Calculated properties

## orthorhombic CuGeO3 in Pmma
r2SCAN0 results
calculated minimum direct energy gap: 5.33 eV
expt.: CuGeO3 (dehydrated dioptase type, R-3): band gap 3.47 eV (powder, 300 K, UV-VIS reflectance)

## MgCr2O4 in Fd-3m
vdW-DF-cx results
remark: in its own antiferromagnetic order
total magnetic moment per atom: 0.0 Bohr magnetons per atom

## Ag2VI3O11 in Pbca
HSE06, corrected for spin-orbit coupling results
calculated minimum direct energy gap: 2.69 eV

## spinel Co3O4
B3LYP results
NAC-corrected ω_max at Γ: 715 cm-1

## NiSO4·H2O in C2/c
DFT-r2SCAN results
Ni spin moment: 1.69 μB

## CsCl-type CsBr in Pm-3m
rVV10 results
formation energy from the elements: -1.9 eV per atom
expt.: formation enthalpy -97.64 kcal/mol (298 K)

## Ba2BiFeS5 in Pnma
BLYP results
lattice constant a: 12.536 angstrom
b-axis length: 9.040 angstrom
cell parameter along the c axis: 9.392 angstrom
expt.: a = 12.121, b = 8.913, c = 8.837 Å (293 K, diffraction, on the paper's own axes)

## rock-salt LaN in Fm-3m
revPBE+D3 results
lattice constant a: 5.262 angstrom
expt.: a = 5.29 Å (diffraction)

## cubic TaC
optB86b-vdW results
isotropic modulus of rigidity: 224 GPa
effective isotropic Young modulus Y: 550 GPa
isotropic transverse contraction ratio: 0.227
elastic constant C11: 756 GPa
elastic constant C12: 125 GPa
elastic constant C13: 125 GPa
expt.: shear modulus 216 GPa (room-temperature experiment of Brown et al. 1966), Young's modulus 560 GPa, Poisson's ratio 0.24 (experiment of Brown et al. 1966), C11 550 GPa (B1, single crystal, neutron data), C12 150 GPa (B1, single crystal, neutron data)

## α-SrTa2O6, with r2SCAN cell and atomic positions
B3LYP results
calculated minimum direct energy gap: 5.18 eV
expt.: band gap 4.4 eV (orthorhombic)

## Pb2VO2(SeO3)2Cl in P21
r2SCAN, corrected for spin-orbit coupling results
calculated band gap: 1.6 eV
expt.: Pb2VO2(SeO3)2Cl (monoclinic): band gap 2.41 eV

## Cu2NiSn in Fm-3m
PET-OMat (a learned potential that was trained on PBE), at its own relaxed structure and not DFT's results
average volume per atom: 14 Å3/atom
expt.: volume 13.26 Å³/atom (diffraction)

## AuCu3-type YPd3
rVV10 results
average volume per atom: 18 Å3/atom
expt.: volume 16.89 Å³/atom (diffraction)

## CaTe2O5 in P21/c
B3LYP results
high-frequency dielectric constant ε_∞: 3.19

## Nb2CAs MAX phase
vdW-DF2 results
average volume per atom: 16 Å3/atom

## cubic perovskite TlMnCl3
r2SCANh results
elastic constant C33: 68.4 GPa
elastic constant C44: 17.9 GPa
elastic constant C66: 17.9 GPa

## ZnS2 in Pa-3
r2SCAN0 results
average volume per atom: 17 Å3/atom

## K3Cu3Th2S7 in Cmcm
HSEsol results
formation energy from the elements: -1.5 eV per atom

## orthorhombic LaFeO3
B3LYP results
remark: in its own antiferromagnetic order
total magnetic moment per atom: 0.0 Bohr magnetons per atom
expt.: saturation moment per atom 0.0088 μB (orthorhombic perovskite, single crystal, in a saturating field, weak ferromagnetic moment of canted antiferromagnet)

## B1 BaTe
PBE+D3 results
lattice constant a: 6.968 angstrom
expt.: a = 7 Å (cF8)

## B2 CsI, cell and ions relaxed in r2SCAN+rVV10
DFT-HSE06 results
remark: on the structure from r²SCAN+rVV10, of the electrons alone, at long wavelengths
real part of the refractive index: 1.79
linear birefringence: 0.000
expt.: refractive index 1.79 (typical value)

## rock-salt RbBr
DFT-PBEsol results
longitudinal sound velocity: 2.60 km s⁻¹
S-wave velocity V_S: 1.42 km s⁻¹
Debye characteristic temperature: 132 K
expt.: longitudinal speed of sound 2.587 km/s (NaCl structure, polycrystal, derived from elastic constants and density, VRH average), transverse speed of sound 1.387 km/s (rock salt, single crystal, 295 K, Hill average of single-crystal constants, ultrasonic pulse), Debye temperature 135 K (calorimetric)

## rock-salt NbC in Fm-3m
DFT-r2SCAN results
average volume per atom: 11 Å3/atom
expt.: volume 11.16 Å³/atom (diffraction)

## L12-ordered CoPt3
AM05 results
isotropic modulus of rigidity: 111 GPa
effective isotropic Young modulus Y: 291 GPa
isotropic transverse contraction ratio: 0.309
elastic constant C11: 361 GPa
elastic constant C12: 200 GPa
elastic constant C13: 200 GPa
expt.: C11 297 GPa (L12 ordered (Cu3Au type), single crystal, 300 K, inelastic neutron scattering)

## CaCl2-type CaBr2 in Pnnm
DFT (LDA) results
average volume per atom: 30 Å3/atom
expt.: volume 32.74 Å³/atom (diffraction)

## B4C in Cm
BLYP results
longitudinal sound velocity: 14.2 km s⁻¹
S-wave velocity V_S: 9.06 km s⁻¹
Debye characteristic temperature: 1518 K
expt.: B4C (R-3m): longitudinal speed of sound 13.3 km/s (ceramic, elastic shock wave velocity), transverse speed of sound 8.74 km/s (ceramic, 298 K, hot-pressed, 97% purity, about 99% dense, unstressed, ultrasonic pulse-echo); B4C (rhombohedral, R-3m): Debye temperature 1300 K

## rock-salt HfN
vdW-DF-cx results
longitudinal sound velocity: 6.05 km s⁻¹
S-wave velocity V_S: 3.43 km s⁻¹
Debye characteristic temperature: 495 K
expt.: Debye temperature 291 K (NaCl type, 298 K, diffraction, X-ray Debye-Waller factors)

## α-CsCl
AM05 results
average volume per atom: 36 Å3/atom
expt.: volume 35.04 Å³/atom (diffraction)

## spinel FeCr2O4
PBE+U results
remark: in the listed cell's axes, as a mean over any domains of the calculated I4_1/amd structure
elastic constant C11: 236 GPa
elastic constant C12: 138 GPa
elastic constant C13: 138 GPa
elastic constant C33: 236 GPa
elastic constant C44: 85.8 GPa
elastic constant C66: 85.8 GPa
expt.: C11 322.5 GPa (chromite, single crystal, 298 K), C12 143.7 GPa (chromite, single crystal, 298 K), C44 116.7 GPa (chromite, single crystal, 298 K)

## double perovskite La2MgTiO6, with r2SCAN cell and atomic positions
CAM-B3LYP results
calculated band gap: 8.1 eV

## baryte (BaSO4)
HSE06+D3 results
lattice constant a: 8.810 angstrom
b-axis length: 5.424 angstrom
cell parameter along the c axis: 7.108 angstrom
expt.: a = 8.88 Å (oP24, on the paper's own axes)

## AlSb
DFT-PBE results
elastic constant C33: 76.7 GPa
elastic constant C44: 36.8 GPa
elastic constant C66: 36.8 GPa
expt.: C44 41 GPa